Compound & Space group & System & Method & Remark & Top optical phonon [cm-1] & experiment \\
\hline
CuBiO3 (copper bismuth oxide) & No. 167 & - & GGA-PBE & without LO-TO splitting & 480 & - \\
Sc2InAlN4 (scandium indium aluminum nitride) & No. 8 & at a pressure of 2.5 GPa & GGA-PBE & without LO-TO splitting & 640 & - \\
hafnium monosilicide & No. 65 & in the TiSi lattice & GGA-PBEsol & without LO-TO splitting & 413 & - \\
dhcp aluminium & - & - & MEAM (force field) & without LO-TO splitting & 307 & - \\
wurtzite carborundum & - & at a pressure of 15 GPa & GGA-PBE & without LO-TO splitting & 877 & SiC (3-layer polytype, F-43m) at ambient pressure: highest zone-centre phonon 795 cm⁻¹ (Raman) \\
BiCuOSe & No. 129 & at a pressure of 8 GPa & LDA & without LO-TO splitting & 472 & - \\
Co-Fe compound Co3Fe & No. 164 & - & EAM (force field) & without LO-TO splitting & 308 & - \\
CO8Ti3 & No. 156 & - & SevenNet-l3i5 (machine-learned potential) & without LO-TO splitting & 1180 & - \\
Mg4Se3Te & No. 156 & - & GGA-PBEsol & without LO-TO splitting & 316 & - \\
fluoroperovskite CaF3Tl & - & - & LDA & without LO-TO splitting & 466 & - \\
WSTe & P-3m1 & -2.25% biaxial strain in the (0001) plane & PBE+D3(BJ) & without LO-TO splitting & 411 & - \\
Mn-Fe-Co-Ni compound Mn2Fe3CoNi4 & No. 99 & - & MACE-MPA-0 (machine-learned potential) & without LO-TO splitting & 253 & - \\
GaIn5P5Sb & No. 156 & - & r²SCAN & without LO-TO splitting & 344 & - \\
ice VIII (dihydrogen monoxide) & No. 141 & - & PBE+D3(BJ) & without LO-TO splitting & 3447 & highest zone-centre phonon 3477 cm⁻¹ (powder, 100 K, Raman scattering) \\
L12 Ag3Au & - & - & PET-OMAD-S (machine-learned potential) & without LO-TO splitting & 169 & - \\
Ca2ZnF6 (calcium zinc fluoride) & No. 71 & - & SevenNet-0 (machine-learned potential) & without LO-TO splitting & 388 & - \\
bismuth arsenide & No. 160 & - & LDA & without LO-TO splitting & 144 & - \\
zinc silicon nitride & No. 187 & - & LDA & without LO-TO splitting & 754 & - \\
Ta2HfSi6 (tantalum hafnium silicide) & No. 21 & - & MACE-MPA-0 (machine-learned potential) & without LO-TO splitting & 371 & - \\
Cr2MoO9 & Cmmm & - & SevenNet-l3i5 (machine-learned potential) & without LO-TO splitting & 731 & - \\
HfCrN2 (hafnium chromium nitride) & No. 123 & - & MACE-MPA-0 (machine-learned potential) & without LO-TO splitting & 474 & - \\
L10 NiPt & - & - & revPBE & without LO-TO splitting & 230 & - \\
Hg2ClI & I4mm & +2% uniaxial strain along [110] & rev-vdW-DF2 & without LO-TO splitting & 233 & - \\
cubic cadmium difluoride & - & - & r²SCAN & without LO-TO splitting & 312 & highest zone-centre phonon 315 cm⁻¹ (300 K, Raman scattering) \\
Li2TaNbO6 (lithium tantalum niobium oxide) & No. 83 & - & PET-OMAD-S (machine-learned potential) & without LO-TO splitting & 866 & - \\
WMo2Si6 (tungsten molybdenum silicide) & No. 21 & uniaxial strain ∥ [100]: -2% & PET-MAD-S 1.6 (machine-learned potential) & without LO-TO splitting & 418 & - \\
fluorite-type nickel disilicide & - & - & GGA-PBEsol & without LO-TO splitting & 330 & - \\
BaCd2Sb2 (barium cadmium antimonide) & No. 164 & - & vdW-DF & without LO-TO splitting & 118 & - \\
CN5V7W & No. 38 & - & SevenNet-l3i5 (machine-learned potential) & without LO-TO splitting & 717 & - \\
Sc3AlN4 (scandium aluminum nitride) & No. 12 & (001) in-plane biaxial strain of -2.4%, no out-of-plane cell relaxation & r²SCAN & without LO-TO splitting & 722 & - \\
NaAgSe (sodium silver selenide) & No. 129 & - & revPBE & without LO-TO splitting & 148 & - \\
In2GaAlSb4 & Pmm2 & - & MACE-MPA-0 (machine-learned potential) & without LO-TO splitting & 278 & - \\